DFT results

ScSbSe3 (Immm) by MACE-MPA-0 (machine-learned potential) (remark: doubtful: it relaxed to a cell whose proportions differ from the given one's by over 8%) → formation energy -0.69 eV/atom
BaSnSO6 (No. 216) by MACE-MPA-0 (machine-learned potential) → atomic volume 12.9 Å3/atom
cubic Laves phase SrPd2 (Fd-3m) by PW91+SOC → DOS near EF (about ±0.2 eV) 0.451 states/eV per atom
Zn2AsI (No. 160) by r²SCAN+D3(BJ) → theoretical bandgap 0.79 eV
In3PAs2 (No. 25) by GFN1-xTB (tight binding) → elastic-constant Debye temperature TD 195.9 K
akimotoite (MgSiO3) (R-3), +1.5% biaxial strain in the (0001) plane by r²SCAN → strain energy 6.984 meV atom⁻¹, mean in-plane stress (negative in compression) 8.328 GPa
Ta2O5 (tantalum(V) oxide) (No. 8), strained +1.5% in shear between [010] and [001] by r²SCAN → reciprocal of the direction-averaged inverse hole effective mass 2.242 m0, strain energy 0.560 meV atom⁻¹, shear stress τ 0.922 GPa
MoAg (No. 221) by PW91 → atomic volume 16.7 Å3/atom
HfZrS4 (No. 119) by GW (G0W0@PBE) → theoretical bandgap 0.87 eV
CdZn4Te5 (No. 160) by Stillinger-Weber (force field) (remark: without LO-TO splitting) → maximum zone-center phonon frequency (no LO-TO splitting) 275 1/cm
BaSb2O6 (barium metaantimonate) (No. 162), biaxially strained by +2.4% in the (0001) plane by PBE → a 5.520 Å, unit cell dimension c 5.721 Å, crystallographic density Dx 5.245 g/cc, average distance from each atom to its closest neighbor 2.126 Å, distance from barium to the closest atom in its first coordination shell 2.758 Å, maximum distance from Ba to its first-shell neighbors 2.758 Å [measured: unstrained BaSb2O6 (P-31m): a = 5.304, c = 5.76 Å (lower of two quoted experimental values)]
NbP (niobium monophosphide) (No. 109), biaxially strained by +0.5% in the (100) plane by PBEsol → atomic volume 15.6 Å3/atom
C5Si (No. 156), biaxially strained by +0.75% in the (0001) plane by r²SCAN → reciprocal of the direction-averaged inverse hole effective mass 0.492 m0, strain energy 1.934 meV atom⁻¹, mean in-plane stress (negative in compression) 5.859 GPa
InGaO3 (Cm), +0.8% uniaxial strain along [001] by r²SCAN → atomic volume 11.9 Å3/atom [measured: unstrained InGaO3 (P63/mmc): volume = 11.42 Å³/atom (diffraction)]
Sc4InN5 (No. 139), +1% uniaxial deformation along [110] by PBE → theoretical minimum direct energy gap 0.193 eV
InS (indium(II) sulfide), isolated sheet, biaxially strained in plane by -1% by LDA → EA 3.98 eV